{"formula": "hexagonal BaTiSi3O9", "sg": "P-6c2, #188", "case": "neutral interstitial barium, 28-atom simulation cell", "xc": "GGA-PBEsol", "remark": "doubtful", "computed widest gap near the Fermi level [eV]": 4.283}
{"formula": "SnGeSe4", "case": "substitutional indium on the germanium site in a sheet, 16.7% In doping", "xc": "HSEsol", "remark": "doubtful: the k-mesh, or the interpolation on it, may be too coarse", "computed widest gap near the Fermi level [eV]": 0.598, "computed gap between filled and empty levels [eV]": 0.101, "net spin moment of the cell [μB]": 1, "largest spin moment on one atom [μB]": 0.054}
{"formula": "monoclinic ZrTi3O8", "sg": "Cm, #8", "case": "neutral interstitial lithium atom, 36-atom simulation cell", "xc": "GGA-PBEsol", "computed widest gap near the Fermi level [eV]": 2.536, "computed gap between filled and empty levels [eV]": 0.000}
{"formula": "monoclinic SnSi4C5", "sg": "Cm, #8", "case": "neutral interstitial copper atom, 30-atom simulation cell", "xc": "GGA-PBE", "computed widest gap near the Fermi level [eV]": 1.217, "computed gap between filled and empty levels [eV]": 0.000}
{"formula": "kesterite-type Cu2ZnSnS4", "case": "substitutional cadmium on the copper site (site 1 of 2), +2% biaxial strain in the (001) plane, 1/8 doping", "xc": "revPBE+D3(BJ)", "computed widest gap near the Fermi level [eV]": 0.356, "computed gap between filled and empty levels [eV]": 0.000}
{"formula": "cubic perovskite SrTiO3", "case": "neutral vacancy on the strontium sublattice, 40-atom simulation cell", "xc": "GGA-PBE", "computed widest gap near the Fermi level [eV]": 1.988, "computed gap between filled and empty levels [eV]": 0.000, "experimental value": "undoped SrTiO3 (Pm-3m): band gap 3.2 eV (powder, photoelectrochemical photocurrent spectrum)"}
{"formula": "trigonal InAl3N4", "sg": "P3m1, #156", "case": "neutral vacancy on the nitrogen sublattice (site 2 of 4), 32-atom simulation cell", "xc": "HSE", "remark": "doubtful", "computed widest gap near the Fermi level [eV]": 1.773, "net spin moment of the cell [μB]": 0.500, "largest spin moment on one atom [μB]": 0.036}
{"formula": "anatase HfO2", "case": "substitutional palladium on the hafnium site, -0.5% biaxial strain in the (001) plane, 1/10 doping", "xc": "GGA-PBEsol", "computed widest gap near the Fermi level [eV]": 2.116, "computed gap between filled and empty levels [eV]": 1.781, "experimental value": "undoped HfO2 (amorphous): band gap 5.7 eV (electron energy loss spectroscopy)"}
{"formula": "rhombohedral NaLiTa2O6", "sg": "R3, #146", "case": "substitutional potassium on the sodium site, 1-in-4 replacement", "xc": "GGA-PBE", "computed widest gap near the Fermi level [eV]": 3.219, "computed gap between filled and empty levels [eV]": 3.219}
{"formula": "anhydrite II (CaSO4)", "xc": "HSEsol", "computed widest gap near the Fermi level [eV]": 7.970, "computed gap between filled and empty levels [eV]": 7.970}
{"formula": "tetragonal CaPbTe2", "sg": "P4/mmm, #123", "xc": "TPSS", "computed widest gap near the Fermi level [eV]": 1.150, "computed gap between filled and empty levels [eV]": 1.150}
{"formula": "β-Ge3N4", "case": "substitutional carbon on the nitrogen site (site 2 of 2), 1-in-16 replacement", "xc": "PBE+D3(BJ)", "remark": "doubtful", "computed widest gap near the Fermi level [eV]": 0.523}
{"formula": "monoclinic Al5P4As", "sg": "Cm, #8", "case": "neutral antisite phosphorus on the aluminum sublattice (next to 2 As and 2 P), 30-atom simulation cell", "xc": "HSE", "computed widest gap near the Fermi level [eV]": 1.294, "computed gap between filled and empty levels [eV]": 0.452}
{"formula": "In2Al3As5", "sg": "Imm2", "xc": "PBE+D3(BJ)", "computed widest gap near the Fermi level [eV]": 0.890, "computed gap between filled and empty levels [eV]": 0.890}
{"formula": "SnPtS2Se2", "sg": "P3m1", "case": "neutral Pt-on-S antisite (next to 3 Sn), 24-atom cell", "xc": "LDA", "computed widest gap near the Fermi level [eV]": 0.635, "computed gap between filled and empty levels [eV]": 0.635}
{"formula": "monoclinic CaMgZn4As4", "sg": "P2/m, #10", "case": "substitutional lutetium on the calcium site, 1-in-4 replacement", "xc": "r²SCAN", "computed widest gap near the Fermi level [eV]": 0.391, "computed gap between filled and empty levels [eV]": 0.000}